BaSrTi2O6 [R3m] by HSE06 → calculated minimum direct energy gap 3.567 eV; vs experimental value: BaSrTi2O6 (alloy, Pm-3m): smallest direct gap 3.96 eV (film, optical transmittance)
trigonal Mg₆S₅Se [P3m1] by TASK → calculated minimum direct energy gap 5.356 eV
YInAl2N4 [Cm], on the lattice of YInGa2N4 by HSE06@PBE → calculated minimum direct energy gap 2.329 eV
trigonal ordered In₀.₇₅Ga₀.₂₅Te₀.₅Se₀.₅ [P3m1], +1% uniaxial deformation along [1-100] by HSE03 → calculated minimum direct energy gap 0.596 eV
trigonal Ga₅AlP₆ [P3m1] by PBE0@PBE → calculated minimum direct energy gap 2.907 eV
rutile-type MgF₂, ε_biax = +3% in the (001) plane, all other strains zero by PW91 → calculated minimum direct energy gap 6.425 eV; vs experimental value: unstrained MgF2 (P42/mnm): optical gap 11.8 eV (single crystal, approximate one-photon absorption edge)
cubic BaZrO₃ [Pm-3m] by HSE06 → calculated minimum direct energy gap 4.879 eV; vs experimental value: smallest direct gap 4.89 eV (cubic perovskite, UV-visible transmittance)
ordered InTe₀.₅Se₀.₅, sheet by PW91 → calculated minimum direct energy gap 1.212 eV
monoclinic HfO₂, -1.5% uniaxial deformation along [100] by HSE06@PBE → calculated minimum direct energy gap 5.901 eV; vs experimental value: unstrained HfO2 (monoclinic, P21/c): smallest direct gap 5.61 eV (powder, 300 K, diffuse reflectance)
Cs₂AgSbCl₆ double perovskite [Fm-3m], -1.5% equibiaxial strain in (001) by PBEsol → calculated minimum direct energy gap 2.202 eV
Ge3Si3N8 [Pm] by HSE06@PBE → calculated minimum direct energy gap 4.661 eV
Cd4S3Te [P3m1], -3.6% biaxial strain in the (0001) plane by PBEsol0 → calculated minimum direct energy gap 0.766 eV